Computed values

crystal & symmetry & system & lab value & theory & remark & result \\
\hline
wurtzite boron phosphide & P6$_3$mc & -1% biaxial strain parallel to (0001) & unstrained BP (F-43m): volume 11.77 Å³/atom (diffraction) & PBE & - & atomic volume 11.5 A^3/atom \\
brucite H$_2$MgO$_2$ & P-3m1 & - & - & PBE & - & hole conductivity effective mass (directional harmonic mean) 1.285 m_e \\
CuAu-I ordered As$_2$GaIn & P-4m2 & - & Ga0.5In0.5As (alloy, F-43m): band gap 0.72 eV (polycrystal, 300 K, direct, n = 5e16 to 2.5e18 cm-3, photoconductivity) & HSE06 & - & computed bandgap energy 0.45 eV \\
delafossite CuO$_2$Sc & R-3m & - & - & PBEsol & - & average electron effective mass 0.66 m_e \\
La$_3$PbTe$_4$ & Pm-3m & - & - & PBEsol & - & crystallographic density D$_x$ 7.103 g/cm³; average nearest-neighbor distance 3.212 angstrom; a 6.425 angstrom; mean nearest-neighbour (NN) distance of lanthanum for a coordination number of 6 3.212 angstrom; mean nearest-neighbour (NN) distance of lead for a coordination number of 6 3.212 angstrom \\
hexagonal lithium phosphide & - & - & - & PBEsol & - & average electron effective mass 0.29 m_e \\
SSeZn$_2$ & P3m1 & - & - & PBEsol & - & minimum optical phonon frequency ω$_{min}$ at the Γ point (imaginary modes negative) 58.92 cm⁻¹ \\
FINa$_2$ & P4/mmm & - & - & LDA & doubtful: the cell and its end members may not have kept one structure & ΔE$_{mix}$ vs. Fm-3m NaI and Fm-3m NaF 365.9 meV per atom \\
Li$_2$NaSb & Fm-3m & 5 GPa & - & PET-MAD-S 1.6+D3(BJ) (machine-learned potential) & - & atomic volume 16.6 A^3/atom \\
L12 Ag3Au & Pm-3m & - & - & PET-OMAD-S (machine-learned potential) & - & polycrystalline shear wave velocity 1.790 km/s; Debye temperature derived from elastic moduli 234.6 K \\
HfNiSi & F-43m & at 2 GPa & - & HSE06 & - & computed minimum vertical band gap 1.580 eV \\
GeO$_4$Sn & I4$_1$md & - & - & PBE & - & ΔE$_{mix}$ vs. P42/mnm SnO$_2$ and P42/mnm GeO$_2$ 42.20 meV per atom \\
rock-salt lithium chloride & - & 5 GPa & LiCl (Fm-3m) at ambient pressure: Debye temperature 420 K (from measurements near half the Debye temperature); LiCl (NaCl structure, Fm-3m) at ambient pressure: Poisson's ratio 0.248 (polycrystal, 298 K, Voigt-Reuss-Hill average of single-crystal constants, from single-crystal elastic constants); LiCl (rock salt, Fm-3m) at ambient pressure: longitudinal speed of sound 5.17 km/s (300 K, Hill average of single-crystal constants, ultrasonic pulse), transverse speed of sound 3.046 km/s (295 K, Hill average of single-crystal constants, ultrasonic pulse) & PBE & - & ν$_H$ 0.252; longitudinal sound velocity v$_l$ (polycrystalline) 6.331 km/s; polycrystalline shear wave velocity 3.645 km/s; Debye temperature derived from elastic moduli 487.3 K \\
Ba$_2$ClN & R-3m & - & - & PBEsol & - & atomic volume 27.0 A^3/atom \\
alpha-Ti & P63/mmc & at 15 GPa & - & PET-OMAD-S (machine-learned potential) & without LO-TO splitting & ω$_{max}$(Γ) 292 cm⁻¹ \\
fluorite-type platinum dialuminide & Fm-3m & +2.4% biaxial strain parallel to (110) & unstrained PtAl2 (Fm-3m): volume 17.20 Å³/atom (diffraction) & SevenNet-l3i5 (machine-learned potential) & - & atomic volume 17.6 A^3/atom \\
B2 cobalt aluminide & - & - & Debye temperature 630 K (calorimetric, adiabatic low-temperature calorimetry) & PBE & - & elastic stiffness coefficient c$_{44}$ 140.9 GPa; ν$_H$ 0.247; longitudinal sound velocity v$_l$ (polycrystalline) 7.274 km/s; polycrystalline shear wave velocity 4.216 km/s; Debye temperature derived from elastic moduli 615.5 K \\
AlB2-type zirconium diboride & - & 10 GPa & - & LDA & without LO-TO splitting & ω$_{max}$(Γ) 839 cm⁻¹ \\
AgMg & Pm-3m & lattice fixed to that of YAg & - & LAK & - & density of states within about 0.2 eV of the Fermi energy 0.328 states/eV per atom; ⟨v$_F$⟩ 13.46 10⁵ m/s \\
Nb2Si & P-3m1 & - & - & BLYP & - & atomic volume 18.6 A^3/atom \\
cubic boron arsenide & F-43m & +1.5% biaxial strain parallel to (001) & - & WC & - & hole conductivity effective mass (directional harmonic mean) 0.220 m_e \\
AlGaSb$_2$ & R-3m & - & - & PBEsol & - & E$_{form}$ 0.03 eV per atom \\
antifluorite sodium selenide & - & +3% axial strain along [001] at fixed cross-section & - & LDA & - & strain-induced change in total energy 2.677 meV per atom; applied uniaxial stress (σ > 0 for tension) 1.480 GPa \\
ScAl2N3 & P3m1 & +2% uniaxial strain along [0001] & - & PBE+D2 & - & average electron effective mass 1.28 m_e \\
NiAgIr2 & P4/mmm & on the lattice of NiAgCu2 & - & PBE & doubtful & ⟨v$_F$⟩ 3.348 10⁵ m/s \\
ZrTaCN & P4/mmm & - & - & PET-OMAD-S (machine-learned potential) & - & elastic stiffness coefficient c$_{44}$ 92.31 GPa; ν$_H$ 0.278; longitudinal sound velocity v$_l$ (polycrystalline) 6.476 km/s; polycrystalline shear wave velocity 3.590 km/s; Debye temperature derived from elastic moduli 529.5 K \\
cadmium telluride & Cmc2$_1$ & - & CdTe (F-43m): volume 34.01 Å³/atom (diffraction) & bond-order (force field) & - & atomic volume 34.1 A^3/atom \\
GaBP2 & P3m1 & +1.2% biaxial strain in the (0001) plane & - & PBEsol & - & minimum optical phonon frequency ω$_{min}$ at the Γ point (imaginary modes negative) 116.3 cm⁻¹; average lattice thermal conductivity at 300 K 49.41 W/m-K; lattice thermal conductivity κ$_⊥$ (normal to c) at 300 K 52.72 W/m-K; c-axis phonon thermal conductivity κ$_{ph}$ at T = 300 K 42.80 W/m-K; directionally averaged lattice thermal conductivity at 300 K without isotope scattering 52.43 W/m-K \\
calcite-type aluminum orthoborate & - & - & - & GLLB-SC & - & hole conductivity effective mass (directional harmonic mean) 1.451 m_e \\
thallium(I) hexafluorosilicate & Fm-3m & - & - & r2SCAN & - & average electron effective mass 0.54 m_e \\
Heusler Cu$_2$InLu & - & - & - & PBEsol & without LO-TO splitting & ω$_{max}$(Γ) 164 cm⁻¹ \\
cubic antiperovskite Ca$_3$NSb & - & - & - & PBE & - & average electron effective mass 0.17 m_e \\